YFe3 (space group R-3m, #166), +1% biaxial strain in the (0001) plane by GGA-PBEsol => near-Fermi-level density of states (DOS, window half-width ≈ 0.4 eV) 1.039 states/eV per atom, spin polarization P close to the Fermi level -11.07 %, largest on-site spin moment 1.977 μ_B, E_strain 1.995 meV/atom, average in-plane stress (tensile positive) 2.186 GPa [measured: unstrained YFe3 (R-3m): ordered moment 1.77 μB (polycrystal, for Fe, 2 K, mean over Fe sites)]
YAlSe3 (space group R-3c, #167) by PET-MAD-S 1.6 (machine-learned potential) => formation energy -1.39 eV atom⁻¹
SiGe (space group P-3m1, #164) by GGA-PBEsol => C33 181.0 GPa, C44 46.47 GPa, polycrystalline Poisson's ratio ν (Hill average) 0.223, Vickers hardness H_V from an empirical formula 8.413 GPa, longitudinal wave velocity of the polycrystalline aggregate 6.327 km/s, speed of sound (shear waves, polycrystal) 3.778 km/s
CeOCl (space group P4/nmm, #129) by GGA-PBE => volume 19.1 Å3/atom [measured: volume 19.08 Å³/atom (diffraction)]
CuSb2Au (space group Cmmm) by LDA (VWN) (remark: doubtful) => average Fermi velocity 11.69 10⁵ m/s
HfMoS4 (space group Pm, #6) by PBE+D3(BJ) => near-Fermi-level density of states (DOS, window half-width ≈ 0.2 eV) 0.544 states/eV per atom
Cs2BiSbTe4 (space group C2/m, #12) by GGA-PBEsol => mean bond length between the Cs site and its 6 nearest neighbours 3.754 angstrom
Mn3Zn2In (space group P4/mmm, #123) by GGA-PBE => near-Fermi-level density of states (DOS, window half-width ≈ 0.2 eV) 0.714 states/eV per atom, spin polarization P close to the Fermi level -47.11 %, largest on-site spin moment 3.102 μ_B
Ta3VS10 (space group P4mm), at 3 GPa by GGA-PBE => near-Fermi-level density of states (DOS, window half-width ≈ 0.4 eV) 0.485 states/eV per atom, spin polarization P close to the Fermi level 9.25 %
thortveitite-type Mg2As2O7 by r²SCAN => computed minimum direct band gap 3.914 eV
Cu6SbAsS8 (space group Pm, #6) by GGA-PBE => near-Fermi-level density of states (DOS, window half-width ≈ 0.4 eV) 0.308 states/eV per atom
Cs2BiVO4 (space group C2, #5) by GGA-PBE => total magnetic moment per atom 0.25 μ_B/atom
Cu5NiSn2 (space group Pmm2), +2.4% uniaxial strain along [001] by r²SCAN (remark: doubtful) => E_strain 2.137 meV/atom
δ′-NbN (space group P63/mmc), started as NiAs type by GGA-PBEsol => bulk elastic modulus 332 GPa [measured: NbN (hexagonal epsilon-NbN, P63/mmc): bulk modulus 373.3 GPa (ceramic, 300 K, ultrasonic interferometry)]
TiPdSi2 (space group Pmmm, #47) by GGA-PBEsol => bulk elastic modulus 164 GPa
VMoS3Se (space group P3m1, #156) by rev-vdW-DF2 => near-Fermi-level density of states (DOS, window half-width ≈ 0.2 eV) 0.293 states/eV per atom, spin polarization P close to the Fermi level -24.33 %, largest on-site spin moment 0.699 μ_B
Ga2AlPAs2 (space group Imm2), -1% biaxial strain in the (001) plane by GGA-PBE => average electron effective mass 0.08 m_e
TiBr2 (space group Fm-3m, #225) by SevenNet-l3i5 (machine-learned potential) => volume 25.6 Å3/atom
La2CF (space group R-3m) by PBE+D3(BJ) => computed energy gap 0.00 eV
In5P2As3 (space group R3m) by HSE06 => computed minimum direct band gap 0.486 eV [measured: In5P2As3 (alloy, F-43m): band gap 0.79 eV (film, 77 K, photoluminescence)]
SnSi2O6 (space group C222, #21) by r2SCAN+SOC => computed minimum direct band gap 4.009 eV
BP, free-standing 2D crystal by HSE06@PBE => computed energy gap 1.36 eV
MgHg3Ge2Se8 (space group C2, #5), +0.8% biaxial strain in the (001) plane by GGA-PBE => volume 28.3 Å3/atom
SnSi3 (space group R3m), +3% uniaxial strain along [0001] by GGA-PBEsol => avg. transverse strain ε_T -0.623 %